First-principles data

hybrid DFT (HSE06) run on CaZn7O8 [Cm] finished: magnetic moment per atom = 0.00 μB per atom
DFT (r2SCAN) run on GdPdAl [P-62m], (21-31) surface finished: surface formation energy = 1.35 J/m^2
DFT (r2SCAN) run on RbNa8Ag4 [I4/mmm] finished: magnetic moment per atom = 0.00 μB per atom
r²SCAN+U run on Li5Mn9TiO20 [P-1, triclinic] (remark: the magnetic order is undecided) finished: maximum on-site magnetic moment = 3.35 μB, magnetization = 0.20 T, energy by which FM order is favored over the best competing order = -12 meV per magnetic atom
DFT (r2SCAN) run on Hf7WO16 [Fm-3m, cubic] finished: theoretical density = 10.93 g/cc, E_compound − E_competing phases = 117 meV/atom, energy of cohesion = 7.55 eV atom⁻¹
DFT (r2SCAN) run on Hf2C [Fd-3m, cubic], no spin finished: theoretical density = 12.41 g/cc, energy of cohesion = 7.55 eV atom⁻¹, Fermi-level density of states = 0.309 per eV per atom
DFT (r2SCAN) run on Ba3CaP2Br2 [Cm, monoclinic] finished: modulus of rigidity (G) = 15 GPa, modulus of elasticity = 39 GPa
DFT (r2SCAN) run on C15 ZrMo2 finished: ΔHf = -0.13 eV atom⁻¹; vs expt.: formation enthalpy = -17.4 kJ/mol (powder, high-temperature direct synthesis calorimetry)
r²SCAN+U+rVV10 run on MnGe2Se4 [C2/m, monoclinic] finished: maximum on-site magnetic moment = 4.50 μB, magnetization = 0.00 T, energy by which FM order is favored over the best competing order = -3 meV per magnetic atom
DFT (r2SCAN) run on FeCo6 [R-3, rhombohedral] finished: volume per atom = 10.9 Å³ per atom
r²SCAN+rVV10 run on Hf2SnSb3 [Pmn21, orthorhombic], (012) surface plane finished: surface formation energy = 1.13 J/m^2
DFT (PBEsol) run on Zr4Ni2N [Fd-3m, cubic] finished: theoretical density = 7.50 g/cc, E_compound − E_competing phases = 33 meV/atom, Fermi-level density of states = 0.79 per eV per atom
G0W0 with spin-orbit coupling run on Zr3N4 [Pnma, orthorhombic] finished: theoretical band gap = 1.94 eV; vs expt.: band gap = 1.8 eV (optical absorption)
HSEsol run on RbLa2CuW4O16 [P1, triclinic] finished: theoretical Eg^dir = 3.03 eV, theoretical E_gap with SO coupling = 2.93 eV, theoretical density = 7.00 g/cc, E_compound − E_competing phases = 33 meV/atom
r²SCAN+rVV10 run on zircon-type ScVO4, (110) surface plane, against: InP finished: semilocal ionisation potential IP = E_vac − EV = 8.22 eV, semilocal EA = 5.21 eV
DFT (r2SCAN) run on BaSnS2 [P21/c, monoclinic] finished: magnetic moment per atom = 0.00 μB per atom
HSE06 with spin-orbit coupling where it matters, averaged at 300 K, over all directions run on Ga7AlSb8 [F-43m, cubic] finished: avg. mh* at the HSE06 level = 0.29 m0
DFT (r2SCAN) run on UNb2O7 [Cmcm, orthorhombic] (remark: the magnetic order is undecided) finished: magnetic moment per atom = 0.20 μB per atom
DFT (r2SCAN) run on Heusler Co2MnSi [Fm-3m] finished: maximum on-site magnetic moment = 3.08 μB, magnetization = 1.34 T, abs((N_↑ − N_↓)/(N_↑ + N_↓)) at EF = 100 %, energy by which FM order is favored over the best competing order = 182 meV per magnetic atom; vs expt.: ordered moment = 3.57 μB (Heusler, for Mn), saturation magnetisation = 1.282 T (bulk)
DFT (r2SCAN) run on FeNiP [Pnma, orthorhombic] finished: compression modulus = 160 GPa
DFT (r2SCAN) run on NiTi4S8 [C2/m, monoclinic] finished: modulus of rigidity (G) = 47 GPa, modulus of elasticity = 113 GPa
r²SCAN+rVV10 run on BaNi2Sb2 [C2/m, monoclinic] finished: volume per atom = 22.7 Å³ per atom
hybrid DFT (HSE06) run on chalcopyrite ZnSiAs2 finished: ΔHf = -0.27 eV atom⁻¹; vs expt.: formation enthalpy = -92.9 kJ/mol
r²SCAN+rVV10 run on SrPtBi2 [P4/nmm, tetragonal] finished: magnetic moment per atom = 0.00 μB per atom